When RbTlCl4 (I41/a) is calculated with HSE06, the computed band gap is 3.78 eV. We ran r²SCAN on Zn₂Si₃O₈ (P4₃32) and found that its magnetic moment is 0.00 μB per atom. We ran a thermal average over PBEsol's bands (fitted to HSE06's, with spin-orbit coupling) on CuAlTeSe (Cc) and found that its holes' conductivity mass on HSE06's bands is 0.603 mₑ. We ran r²SCAN on LaIr₂As₂ (P4/nmm) and found that its bulk modulus is 164 GPa. When CaNdMgTaO₆ (Pc) is calculated with HSE06, the formation energy is -3.20 eV per atom. We ran r2SCANh, of the electrons alone, at long wavelengths on PbTi₂O₆ (Pbcn) and found that its birefringence is 0.138 and its refractive index is 2.451. When Sr2SiS4 (P21) is calculated with r2SCANh, the computed band gap is 4.14 eV. In experiments on Sr2SiS4 (monoclinic P21/m), the band gap is 4.35 eV (powder, diffuse reflectance). When Lu₂MoO₆ (C2/c) is calculated with r²SCAN, the density is 8.21 g/cm³, the energy above competing phases is -31 meV/atom and the cohesive energy is 6.65 eV/atom. We ran Ziman's formula (on r2SCAN's electron-phonon coupling, with PBEsol's spin-orbit correction) on Zr₈Sn (I4/mmm) and found that its rise of the phonon-limited resistivity with temperature at 300 K in r2SCAN, with any correction for spin-orbit coupling is 0.352 % per K. When VMo2C2 (R-3m) is calculated with phonons alone in PBEsol, at 300 K, the mean free path of electrons at 300 K is 4.0 nm. When KNbSe₂ (P6₃/mmc) is calculated with AMSET without the carriers' screening of phonons (r2SCAN's bands fitted to HSE06's, with spin-orbit coupling), the share of polar phonons in the pure crystal's scattering of holes at 600 K is 93 %, the ratio of the best axis's peak power factor with holes at 600 K by AMSET to the worst axis's at that doping is 7.0, the peak power factor with holes at 600 K by AMSET along the best axis is 39.1 μW/(cm K²), the conductivity with 10¹⁹ holes per cm³ at 600 K by AMSET is 77 S/cm and the mobility with 10¹⁹ holes per cm³ at 600 K by AMSET is 48 cm²/(V s). When BiSbO₅ (P2₁2₁2₁) is calculated with HSE06, the computed least direct gap is 1.90 eV. We ran HSE06 on stannite CuZn2GaSe4 (I-42m) and found that its computed least direct gap is 1.86 eV and its computed band gap with spin-orbit coupling is 1.78 eV. When a (041)-oriented surface of Ta₇W₅ (Cmmm) is calculated with r²SCAN, the surface energy is 3.17 J/m². We ran r²SCAN on La₃FeO₆ (Cmc2₁) and found that its free path beyond which half of the heat is carried at 300 K by the Boltzmann equation in r2SCAN is 45.7 nm, its share of the heat-carrying phonons' scattering that is by four-phonon collisions at 300 K by the Boltzmann equation in r2SCAN is 6.6 % and its share of the lattice thermal conductivity in r2SCAN at 300 K that is left in grains of 50 nm is 58.4 %. We ran r2SCAN+rVV10 on Ce₆GaS₁₂ (R3̄) and found that its density is 4.62 g/cm³, its energy above competing phases is 80 meV/atom, its cohesive energy is 5.46 eV/atom and its states at Fermi level is 1.48 per eV per atom. We ran r2SCAN+rVV10 on the (150) surface of Zr2CuSi4 (Cmcm) and found that its work function is 4.60 eV. We ran r2SCAN with independent particles and HSE06's gap, at long wavelengths on ordered Mg₀.₅Zn₀.₅Se (Pmn2₁) and found that its long-wave birefringence by independent particles is 0.015 and its long-wave refractive index by independent particles is 2.26. When Cu2CdSnTe3Se (Cm) is calculated with HSE06, the computed least direct gap is 0.65 eV and the computed band gap with spin-orbit coupling is 0.49 eV. We ran r2SCAN, with a whole hole on La₅N₄Cl (C2/m) and found that its cross-section at the first peak of the N K edge with a whole hole is 2.138 Mb, its first peak of the N K edge with a whole hole is 399.3 eV, its first inflection of the N K edge with a whole hole is 395.9 eV and its tallest peak of the N K edge with a whole hole is 399.3 eV. When the (100) surface of DyGaO3 (Pnma) is calculated with r²SCAN, the surface energy is 1.48 J/m². We ran r2SCAN+rVV10 on a (111)-oriented surface of B20 manganese monosilicide and found that its surface energy is 2.37 J/m². When the (101) surface of Ca2La2In2N (I41/amd) is calculated with r²SCAN, the surface energy is 0.75 J/m². When Na2MnO3 (C2/m) is calculated with r2SCAN+U, the density is 4.00 g/cm³ and the energy above competing phases is -68 meV/atom. When tetraphosphorus triselenide (Pnma) is calculated with HSE06, the computed least direct gap is 2.44 eV. When chalcopyrite MgSnSb₂ is calculated with HSE06 with spin-orbit coupling where it matters, at 300 K, the density-of-states mass of the electrons in HSE06 is 0.08 mₑ. When BaPt (P63/mmc) is calculated with r2SCAN+rVV10, the magnetic moment is 0.00 μB per atom. We ran r²SCAN on Ta₃Ru₄Cu (Im3̄m) and found that its bulk modulus is 266 GPa. When Mg₄MnB₁₀ (P6/mmm) is calculated with r²SCAN, the volume is 9.2 Å³ per atom. When orthorhombic CaVO₃ is calculated with r²SCAN, the contrast of the reflectance between polarisations at 555 nm is 2 points. When MgAgBi (F4̄3m) is calculated with r2SCAN+rVV10, harmonic, the lowest optical phonon at Γ (negative if imaginary) by r2SCAN is 119 cm⁻¹, the highest phonon at Γ without the LO shift by r2SCAN is 161 cm⁻¹, the lowest phonon among the waves that double the cell (negative if imaginary) by r2SCAN is 30 cm⁻¹, the most imaginary phonon (negative, or 0 if there is none) by r2SCAN is 0 cm⁻¹, the top of the phonon spectrum by r2SCAN is 215 cm⁻¹ and the mean phonon frequency by r2SCAN is 114 cm⁻¹. When double perovskite LiLa₂NbO₆ is calculated with HSE06, the volume is 12.9 Å³ per atom.